TaNbO5 (space group Cc), Re substituting for Ta, 1 in 4 | DD-RSH-CAM (remark: doubtful: differences from other cells or methods may come from unequal k-meshes, smearings or other settings) | largest atomic spin magnetic moment 1.694 μ_B
copper(II) molybdate-III (space group P-1, No. 2) | HSE06 (remark: not the ground state) | largest atomic spin magnetic moment 0.769 μ_B
Nb3ReSe8 (space group Cm), sheet, 1 layer | rVV10 | largest atomic spin magnetic moment 0.314 μ_B
ClNiO<sub>3</sub>Sr<sub>2</sub>, (100) film, around 8 Å in thickness | optPBE-vdW | largest atomic spin magnetic moment 0.795 μ_B
(100)-oriented GdRbTe<sub>4</sub> surface (space group P4/nbm, No. 125), slab thickness = 13.5 Å | HSE06 | largest atomic spin magnetic moment 6.907 μ_B
Cl<sub>6</sub>MnRh (space group C2, No. 5) | rev-vdW-DF2 | largest atomic spin magnetic moment 3.650 μ_B
CoPt2O6, (10-10) film, about 13 Å thick (on the ordered crystal's own axes), with Se for the outermost O | HSE03 | largest atomic spin magnetic moment 3.111 μ_B
BiFeO<sub>4</sub> (space group I4<sub>1</sub>md, No. 109) | HSEsol | largest atomic spin magnetic moment 4.190 μ_B
(010)-oriented CaIrO<sub>4</sub> surface (space group P2<sub>1</sub>/c, No. 14), slab thickness = 7.7 Å | r2SCAN | largest atomic spin magnetic moment 0.683 μ_B
ordered In<sub>0.5</sub>Ga<sub>0.5</sub>Te, nickel at the indium position in a sheet, 1/9 substitution | HISS | largest atomic spin magnetic moment 1.428 μ_B
(11-20)-oriented La<sub>2</sub>MgMnO<sub>6</sub> surface (space group R-3, No. 148), slab thickness = 11.0 Å | r2SCAN (remark: doubtful: the result may have an error that comes from the set-up or the analysis) | largest atomic spin magnetic moment 2.579 μ_B
(100)-oriented BrCl<sub>5</sub>Rb<sub>2</sub>Ru surface (space group I4mm, No. 107), slab thickness = 10.6 Å | HSE06 | largest atomic spin magnetic moment 1.563 μ_B
(001)-oriented CsSe<sub>2</sub>V surface (space group C2/c, No. 15), slab thickness = 5.3 Å | PBEsol | largest atomic spin magnetic moment 1.702 μ_B
Sr3VSi2O8 (space group P-3m1), neutral Sr vacancy (23-fold site), 42-atom cell | MS0 (remark: doubtful: the cell's symmetry or starting geometry may have kept it from a lower structure) | largest atomic spin magnetic moment 2.128 μ_B
CuH<sub>2</sub>O<sub>6</sub>Se<sub>2</sub> (space group P2<sub>1</sub>/c, No. 14), silver at the copper position, 1/4 substitution | LC-ωPBE (remark: not the ground state) | largest atomic spin magnetic moment 0.771 μ_B
copper(II) tantalate (space group P-1, No. 2) | r2SCAN+SOC (remark: not the ground state) | largest atomic spin magnetic moment 0.679 μ_B | maximum absolute local orbital moment 0.037 μ_B
(001)-oriented F<sub>6</sub>FeLa surface (space group Fm-3m, No. 225), slab thickness = 12.8 Å | r2SCAN | largest atomic spin magnetic moment 4.191 μ_B
(100)-oriented EuGeLi<sub>2</sub>S<sub>4</sub> surface (space group I-42m, No. 121), slab thickness = 6.5 Å | PBEsol | largest atomic spin magnetic moment 6.815 μ_B
W2Mo3Se10, P substituting for Se (site 2 of 5) in a sheet, 1 in 20 | r2SCAN (remark: doubtful: the result may have an error that comes from the set-up or the analysis) | largest atomic spin magnetic moment 0.263 μ_B
Cs<sub>3</sub>FO<sub>4</sub>S (space group P-43m, No. 215), neutral interstitial hydrogen atom, 36-atom host supercell | r2SCAN (remark: doubtful: differences from other cells or methods may come from unequal k-meshes, smearings or other settings) | largest atomic spin magnetic moment 0.772 μ_B
(110)-oriented Gd<sub>2</sub>OS<sub>2</sub> surface (space group P2<sub>1</sub>/c, No. 14), slab thickness = 10.6 Å | PBEsol | largest atomic spin magnetic moment 6.853 μ_B
MoO<sub>10</sub>TiV<sub>2</sub> (space group P4, No. 75), neutral vanadium vacancy, 28-atom host supercell | r2SCAN (remark: doubtful: differences from other cells or methods may come from unequal k-meshes, smearings or other settings) | largest atomic spin magnetic moment 0.417 μ_B
Sm2BiO2 (space group I4/mmm) | HSEsol | largest atomic spin magnetic moment 4.892 μ_B
Ba2IrZnO6 (space group Fm-3m) | BEEF-vdW (remark: not the ground state) | largest atomic spin magnetic moment 1.494 μ_B
Br<sub>6</sub>K<sub>2</sub>Ru (space group Fm-3m, No. 225), neutral ruthenium antisite on the bromine site, 36-atom host supercell | HSE06 | largest atomic spin magnetic moment 1.484 μ_B
La3MoO6 (space group R-3), neutral H interstitial, 40-atom cell | PBEsol (remark: not the ground state) | largest atomic spin magnetic moment 1.875 μ_B
Ca<sub>2</sub>MnO<sub>3</sub> (space group P-3m1, No. 164) | r2SCAN | largest atomic spin magnetic moment 4.522 μ_B
CoB2O4 (space group C2/c) | PBEsol+U (remark: not the ground state) | largest atomic spin magnetic moment 2.745 μ_B
Ba<sub>2</sub>MnS<sub>3</sub> (space group Pnma, No. 62) | mBEEF (remark: not the ground state) | largest atomic spin magnetic moment 4.376 μ_B; vs lab value: ordered moment = 3.38 μB (orthorhombic Pnma, single crystal, for Mn, 4 K, single-crystal neutron diffraction)
(010)-oriented AgCrSe<sub>3</sub>Sn surface (space group Cmcm, No. 63), slab thickness = 14.4 Å | HSE06 | largest atomic spin magnetic moment 3.138 μ_B
Fr2MnCl4 (space group I4/mmm) | r2SCAN+rVV10 | largest atomic spin magnetic moment 4.549 μ_B
beta-plutonium(III) oxide | r2SCAN | largest atomic spin magnetic moment 4.961 μ_B; vs lab value: ordered moment = 0.6 μB (powder, for Pu, neutron diffraction below the Neel temperature of 19 K)